First-principles data

crystal; symmetry; case; method; remark; result; observed
B2 CoFe; -; -; LDA; -; magnetization M 2.19 μB/atom; saturation moment per atom 2.42 μB (ordered alloy)
Co6 Ta1 W1; No. 187; under uniaxial strain of -1% in the [0001] direction; MS2; -; near-Fermi-level density of states (DOS, window half-width ≈ 0.2 eV) 0.824 states/eV per atom; -
Mo1 Se3 Te1 W1; No. 156; -; optB88-vdW; -; calculated lowest direct bandgap 0.734 eV; -
hcp copper; No. 194; +0.8% (0001) biaxial strain; PBE+D3(BJ); -; V/N 11.5 A^3/atom; unstrained Cu (Fm-3m): volume 11.81 Å³/atom (diffraction)
Pb6CdSe7; R-3m; -; MACE-MPA-0 (machine-learned potential); without LO-TO splitting; highest Γ-point phonon frequency 175 cm^-1; -
Al1 Ga2 Gd1 O6; No. 146; -; GGA-PBEsol; -; magnetization M 0.70 μB/atom; -
Mo2 N5 W3; No. 8; +0.5% (100) biaxial strain; r²SCAN; -; "lattice parameter a 7.529 Å; unit cell dimension b 2.873 Å; c-axis lattice parameter 10.01 Å; ρ 13.22 g/cc; mean nearest-neighbor separation 2.146 Å; min. N–1NN distance 2.132 Å"; -
33R-carborundum; -; -; PBEsol+D3; -; calculated E_gap 1.87 eV; band gap 3.0 eV (33R, 4.2 K)
Fe2 O6 Pb1 Ti1; No. 146; -; CHGNet 0.3.0 (machine-learned potential); -; "C44 28.72 GPa; ν_VRH 0.370; polycrystalline longitudinal sound velocity 5.384 km/s; shear sound speed (polycrystalline) 2.444 km/s; elastic-constant Debye temperature TD 358.5 K"; -
C2 Ge5 Si5 Sn2; No. 160; under uniaxial strain of +1% in the [0001] direction; GFN1-xTB (tight binding); -; near-Fermi-level density of states (DOS, window half-width ≈ 0.4 eV) 0.157 states/eV per atom; -
Ge2STe; Cm; at 2 GPa; HSE06@PBE; -; calculated E_gap 0.69 eV; -
CsCl-type titanium monoaluminide; -; -; WC; doubtful: it includes the strain energy of another functional's geometry; energy relative to the P3m1 phase -166.1 meV/atom; -